Computed values

V4SiSe8 [F-43m] by r2SCAN meta-GGA => mean atomic volume 20 Å³/atom
cubic BaFeO3 by DFT (PBEsol) => mean atomic volume 12 Å³/atom [experiment: BaFeO3 (R3m): volume = 13.08 Å³/atom (293 K, diffraction)]
In2SSeTe [P21/m] by r2SCAN+D3(BJ) => mean atomic volume 27 Å³/atom
CsBaF3 [R3c] by r2SCAN meta-GGA => mean atomic volume 25 Å³/atom
BaAlGaSe4 [Ama2], -1.5% uniaxial strain along [001] by r2SCAN meta-GGA => mean atomic volume 29 Å³/atom
KInO2 [P63/mmc] by r2SCAN meta-GGA => mean atomic volume 14 Å³/atom
BeZnS2 [P3m1], -3% uniaxial strain along [1-100] by DFT (PBEsol) => mean atomic volume 16 Å³/atom
Ru2NiPdP2 [P-4m2] by HSE06 hybrid DFT => mean atomic volume 13 Å³/atom
ZrTeS4 [P2/m] by rVV10 => mean atomic volume 24 Å³/atom
Nb2VN3 [Amm2] by SevenNet-0 (machine-learned potential) => mean atomic volume 10 Å³/atom
Si2GeSn [P3m1] by PET-OMat-S (machine-learned potential) => mean atomic volume 25 Å³/atom
V6InSb [Pm-3] by DFT (PBEsol) => mean atomic volume 15 Å³/atom